Calculated properties

We ran PET-OMat-S (machine-learned potential) on Fe3TiTaSc [I4/mmm] and found that its volume is 14.1 Å³ per atom.

We ran DFT (r2SCAN) on Zn2Ba3P4 [C2/m] and found that its volume is 25.9 Å³ per atom.

We ran PET-OMat-S+D3(BJ) (machine-learned potential) on tetragonal copper cadmium germanium selenide and found that its volume is 22.9 Å³ per atom.

We ran PET-MAD-S 1.6 (machine-learned potential) on Sn5GeSi4C2 [Cm] (under biaxial strain of -1% in the (001) plane) and found that its volume is 21.5 Å³ per atom.

We ran DFT (r2SCAN) on Ti3C2 [P-3m1] and found that its volume is 12.1 Å³ per atom.

When GaCo4Y [F-43m] is calculated with hybrid DFT (HSE06), the volume is 15.1 Å³ per atom.

We ran DFT (r2SCAN) on GaAu2LuS4 [I-4] and found that its volume is 23.0 Å³ per atom.

When ZnCd4S4Te [Imm2] is calculated with DFT-PBEsol, the volume is 25.2 Å³ per atom.

We ran rVV10 on TiNb3S5Se3 [P3m1] and found that its volume is 21.1 Å³ per atom.

We ran WC on Cu2CoLa [R3m] and found that its volume is 17.1 Å³ per atom.

When NbW3Si8 [P4/mmm] is calculated with PET-OMAD-S (machine-learned potential), the volume is 13.6 Å³ per atom.

We ran PET-OMat-S (machine-learned potential) on CaAsPN4 [Cc] and found that its volume is 13.1 Å³ per atom.

We ran DFT (r2SCAN) on In6As5N [P31m] (under biaxial strain of +0.5% in the (10-10) plane) and found that its volume is 26.0 Å³ per atom.

When Y2CO [R-3m] is calculated with DFT-PBEsol, the volume is 14.9 Å³ per atom.

When Pb2HgICl3 [Cm] is calculated with DFT (r2SCAN), the volume is 37.8 Å³ per atom.

We ran GAM on In4NSb2As [Pm] and found that its volume is 30.1 Å³ per atom.

We ran Stillinger-Weber (force field) on cubic zinc monoselenide (at a pressure of 0.5 GPa) and found that its volume is 22.6 Å³ per atom. As measured, ZnSe (F-43m) at ambient pressure has a volume of 22.55 Å³/atom (diffraction).

When AlY2Mg [Fm-3m] is calculated with DFT-PBEsol, the volume is 24.2 Å³ per atom.

We ran DFT (r2SCAN) on AlCa2Sr [P4/mmm] and found that its volume is 37.0 Å³ per atom.

We ran EAM (force field) on TaTi5 [Cmmm] and found that its volume is 17.8 Å³ per atom.

We ran rev-vdW-DF2 on Mg3ScS4 [Cmmm] and found that its volume is 17.6 Å³ per atom.

When CuCoEr [Imma] is calculated with HSE12 (remark: doubtful: it relaxed to a cell whose proportions differ from the given one's by over 8%), the volume is 17.3 Å³ per atom.

When fluorite-type Sn2Pt is calculated with DFT (LDA), the volume is 21.9 Å³ per atom. Experimentally, it has a volume of 22.25 Å³/atom (diffraction).

We ran PET-OMAD-S (machine-learned potential) on Be2Ca3BaN4 [Amm2] and found that its volume is 15.8 Å³ per atom.

When Al2Ga3InN6 [C222] is calculated with DFT-PBEsol, the volume is 11.7 Å³ per atom.

We ran r²SCAN+SOC on Pb3SnC2Ge2 [Pmm2] (under biaxial strain of -1.6% in the (001) plane) and found that its volume is 23.7 Å³ per atom.

We ran DFT (r2SCAN) on Rb2AuCuSe2 [C2/m] and found that its volume is 34.3 Å³ per atom.

When NiSrGe3 [Fmm2] is calculated with MACE-MPA-0 (machine-learned potential), the volume is 19.7 Å³ per atom.

We ran DFT (r2SCAN) on Cs2Te5 [C2/m] and found that its volume is 43.7 Å³ per atom.

We ran DFT (r2SCAN) on CaMgSbH [P4/nmm] and found that its volume is 21.1 Å³ per atom.

We ran DFT (r2SCAN) on manganese(II) niobate [C2/m] and found that its volume is 12.7 Å³ per atom. Experimentally, MnNb2O6 (Pbcn) has a volume of 11.73 Å³/atom (diffraction).

When GaIn5Se6 [Cm] is calculated with HSE06+D3(BJ), the volume is 27.0 Å³ per atom.